Formula	Symmetry	Case	Method	Remark	Result	lab value
Al2 Pd5	C2/c	Ag on the Pd site (12-fold site), 1 in 20	DFT (PBEsol)	-	lattice constant a 8.283 Å; lattice constant b 12.03 Å; lattice constant c 5.443 Å; mean distance from the doped site to its 12 nearest neighbours 2.714 Å; change in volume per atom 0.539 %	-
Ti2AlC MAX phase	-	Bi on the Ti site, 1 in 16	DFT (r2SCAN)	-	lattice constant a 3.069 Å; lattice constant c 13.98 Å; mean distance from the doped site to its 3 nearest neighbours 2.597 Å; change in volume per atom 2.843 %	-
Au1 Ni1 Pt1 Zn3 Zr3	P3	Sc on the Zr site, 1 in 9	DFT (r2SCAN)	-	lattice constant a 7.142 Å; lattice constant c 3.458 Å; mean distance from the doped site to its 11 nearest neighbours 2.917 Å; change in volume per atom -0.087 %	-
I3 Ir1 Te6	R-3c	Pt on the Ir site, 1 in 4	r2SCAN+rVV10	-	lattice constant a 15.47 Å; lattice constant c 10.04 Å; mean distance from the doped site to its 6 nearest neighbours 2.725 Å; change in volume per atom -0.006 %	-
Bi2 In3 Sr2	C2/m	-	DFT (r2SCAN)	-	lattice constant a 11.82 Å; lattice constant b 5.284 Å; lattice constant c 7.443 Å; density 6.882 g/cm³; mean distance to the nearest neighbour 3.144 Å; β of the conventional cell 103.3 °	-
Au1 Co4 Ti1	F-43m	Pt on the Au site, 1 in 4	DFT (r2SCAN)	doubtful	lattice constant a 6.712 Å; mean distance from the doped site to its 16 nearest neighbours 2.792 Å; change in volume per atom -0.754 %	-
Pd2 Sn1 U2	P4/mbm	-	DFT (PBEsol)	-	lattice constant a 7.438 Å; lattice constant c 3.795 Å; density 12.77 g/cm³; mean distance to the nearest neighbour 2.815 Å; shortest distance between two atoms 2.767 Å	a = 7.603 Å (X-ray diffraction)
Ir6 Ta1 Zr1	P4/mmm	-	DFT (r2SCAN)	-	lattice constant a 5.557 Å; lattice constant c 3.920 Å	-
LaScAu4In2	R-3m	-	DFT (r2SCAN)	-	lattice constant a 4.810 Å; lattice constant c 25.67 Å	-
Ga3 La4 Rh1	Pmm2	Zr on the La site (next to 7 Ga), 1 in 16	DFT (r2SCAN)	-	lattice constant a 4.273 Å; lattice constant b 4.467 Å; lattice constant c 10.93 Å; mean distance from the doped site to its 7 nearest neighbours 3.008 Å; change in volume per atom -2.351 %	-
As5 B2 Ga2 In1	R3m	Si on the B site (site 2 of 2), 1 in 8	DFT (r2SCAN)	-	lattice constant a 3.869 Å; lattice constant c 47.71 Å; mean distance from the doped site to its 4 nearest neighbours 2.467 Å; change in volume per atom 2.324 %	-
Ni5 Pd1	P-62m	-	DFT (PBEsol)	-	lattice constant a 4.353 Å; lattice constant c 4.092 Å; density 9.886 g/cm³; mean distance to the nearest neighbour 2.480 Å; shortest distance between two atoms 2.462 Å	-
2H-WSe2	-	-	r2SCAN+rVV10	-	lattice constant a 3.300 Å; lattice constant c 13.15 Å	a = 3.282, c = 12.96 Å (2H hexagonal, quoted from earlier work)
Ir2 Ni1 Ru3	P3m1	-	DFT (r2SCAN)	-	lattice constant a 2.699 Å; lattice constant c 12.68 Å; density 15.49 g/cm³; mean distance to the nearest neighbour 2.599 Å; shortest distance between two atoms 2.555 Å	-
Ni8 Zn3 Zr1	P3m1	Cd on the Zn site (next to 12 Ni, 1 Zn and 3 Zr), 1 in 9	DFT (r2SCAN)	-	lattice constant a 4.721 Å; lattice constant c 7.674 Å; mean distance from the doped site to its 16 nearest neighbours 2.841 Å; change in volume per atom 1.026 %	-
Ni5 Pt3	R3m	-	DFT (PBEsol)	-	lattice constant a 2.639 Å; lattice constant c 49.75 Å; density 14.59 g/cm³; mean distance to the nearest neighbour 2.515 Å; shortest distance between two atoms 2.428 Å	-
Pt5 S1 Se5 Te4	P3m1	P on the Se site (site 2 of 5), 1 in 15	r2SCAN+D3(BJ)	-	lattice constant a 3.841 Å; lattice constant c 25.85 Å; mean distance from the doped site to its 3 nearest neighbours 2.419 Å; change in volume per atom -0.371 %	-
Al4 As5 Ga3 P2	R3m	Se on the As site (site 1 of 5), 1 in 15	DFT (r2SCAN)	-	lattice constant a 3.981 Å; lattice constant c 68.08 Å; mean distance from the doped site to its 4 nearest neighbours 2.548 Å; change in volume per atom 0.596 %	-
In4Ga3P2As5	R3m	-	DFT (r2SCAN)	-	lattice constant a 4.140 Å; lattice constant c 71.48 Å	-
B2 RhAl	Pm-3m	Li on the Al site, 1 in 16	DFT (r2SCAN)	-	lattice constant a 2.971 Å; mean distance from the doped site to its 8 nearest neighbours 2.599 Å; change in volume per atom -0.636 %	-
Au2 Te2 Y7	Imm2	Cl on the Te site (8-fold site), 1 in 6	DFT (r2SCAN)	-	lattice constant a 4.041 Å; lattice constant b 15.60 Å; lattice constant c 9.779 Å; mean distance from the doped site to its 8 nearest neighbours 3.233 Å; change in volume per atom -0.676 %	-
Co3 Fe3 Ni2 Pt2	P4mm	-	DFT (PBEsol)	-	lattice constant a 2.776 Å; lattice constant c 15.23 Å	-
In1 Sc1 Se2	R3m	As on the Se site (site 1 of 2), 1 in 26	DFT (r2SCAN)	-	lattice constant a 3.897 Å; mean distance from the doped site to its 3 nearest neighbours 2.784 Å	-
K1 Sb1 Sn1	P63mc	-	DFT (r2SCAN)	-	lattice constant a 4.416 Å; lattice constant c 13.10 Å	a = 4.359, c = 13.15 Å (experimental value quoted from Lii and Haushalter)